DFT results

We ran HSE on Na substituting for Mg (site 2 of 2) in Mg3CdF8 (Cmcm) (1 in 6) and found that its calculated widest band gap in the vicinity of the Fermi level is 6.803 eV, its calculated highest occupied to lowest unoccupied eigenvalue gap is 0.119 eV, its total spin moment m_s of the cell is 1 μB and its largest atomic spin magnetic moment is 0.179 μB.
When a 2D form of ordered InSe0.5S0.5 (R3m) (2L) is calculated with PBE0@PBE, the calculated electronic band gap is 2.44 eV.
We ran LDA on a neutral Rh-on-Ir antisite defect (site 1 of 2) in Ir3Rh (I4/mmm) (simulation box of 32 atoms) and found that its average DOS within approximately ±0.4 eV of the Fermi level is 1.032 states/eV per atom.
We ran GGA-PBE on a slab model of the (11-20) surface of ordered Ga0.5Al0.5As (thickness ≈ 10 Å, indexed as {110} in the underlying cubic cell) and found that its ionization energy is 5.14 eV.
When hafnium(IV) silicate (Cmmm) is calculated with LDA (remark: doubtful: it includes the strain energy of another functional's geometry), the E_form is -3.36 eV atom⁻¹. In experiments on HfSiO4 (I41/amd), the formation enthalpy is -2050 kJ/mol (powder, 298 K, drop solution calorimetry).
We ran HSE on a neutral Be monovacancy (next to 1 Se and 3 Te) in Be2Zn3Se2Te3 (Cm) (simulation box of 30 atoms) (remark: doubtful: the moment doesn't fit the electron count, so bands are partly filled on this k-mesh) and found that its calculated widest band gap in the vicinity of the Fermi level is 1.441 eV, its calculated highest occupied to lowest unoccupied eigenvalue gap is 0.000 eV, its total spin moment m_s of the cell is 0.993 μB and its largest atomic spin magnetic moment is 0.130 μB.
When a neutral S vacancy in Zn2SSe (P-4m2) (32-atom cell, from the pure elements) is calculated with PBE+D3(BJ) (remark: doubtful: it includes the strain energy of another functional's geometry), the ΔE_f is 3.80 eV.
When a (11-20) slab of 3R-copper indium oxide (8.4 Å thick) is calculated with GGA-PBE, the electron affinity is 4.40 eV.
When a (100) slab of Zn5S3SeTe (Imm2) (7.9 Å thick) is calculated with LDA (remark: doubtful: it includes the strain energy of another functional's geometry), the E_surf is 0.52 J/m2.
We ran GGA-PBEsol on the (010) surface of PdSn (Pnma) (7.8 Å film) and found that its E_surf is 1.24 J/m2.
When a slab model of the (11-20) surface of ordered Mg0.5Zn0.5Se (ca. 10 Å thick, outermost selenium exchanged for tellurium) is calculated with HSE06@PBE, the calculated smallest direct gap is 3.146 eV.
When Y2Sc3AlN6 (Pmmm) is calculated with PET-OMat-S (machine-learned potential), the E_form is -1.62 eV atom⁻¹.
We ran PET-MAD-S 1.6 (machine-learned potential) on InGa2P2As (Imm2) and found that its average volume per atom is 22.8 Å³/atom.
When a Sn-for-Al substitution (11-fold site) in Pt2Al3 (P-3m1) (biaxial ε_∥ = -0.8% on (0001), doping level 1/27) is calculated with r²SCAN, the average DOS within approximately ±0.4 eV of the Fermi level is 0.164 states/eV per atom.
We ran GGA-PBEsol on a (110) slab of MgAg2Al (Fm-3m) (9.2 Å thick) and found that its average DOS within approximately ±0.2 eV of the Fermi level is 0.348 states/eV per atom.
When the (100) surface of Mg4CdS5 (I-4m2) (4.0 Å film) is calculated with GGA-PBEsol, the nearest-neighbor distance averaged over all atoms is 2.372 Å, the z_max − z_min of the slab's atomic positions is 3.283 Å and the minimum interatomic distance is 2.358 Å.
We ran HSE on ordered Sc0.5Al0.5N (P3m1) and found that its calculated electronic band gap is 4.35 eV.
When PdNiBi2 (P-3m1) is calculated with GGA-PBEsol (remark: doubtful: it includes the strain energy of another functional's geometry), the E_form is -0.17 eV atom⁻¹.
We ran GGA-PBE on a (11-20) slab of CuPt-ordered InSb0.5As0.5 (9.1 Å thick) and found that its ionization energy is 4.73 eV.
When ordered Zn0.75Cd0.25O (Pm-3m) is calculated with GGA-PBE, the bulk modulus B_0 is 151 GPa.
When SnNbVS6 (Cm) is calculated with r²SCAN (remark: doubtful: it includes the strain energy of another functional's geometry), the E_form is -0.86 eV atom⁻¹.
We ran LDA on a 2D form of NbWN2I2 (Cm) (2L) and found that its cleavage energy E_cl is 0.48 J/m2.
When a Pb-for-Sb substitution in La5Sb3 (P6_3/mcm) (1/12 substitution) is calculated with r²SCAN, the average DOS within approximately ±0.4 eV of the Fermi level is 0.954 states/eV per atom.
We ran GGA-PBE on Si3Ge2C3 (Cmm2) and found that its average volume per atom is 13.6 Å³/atom.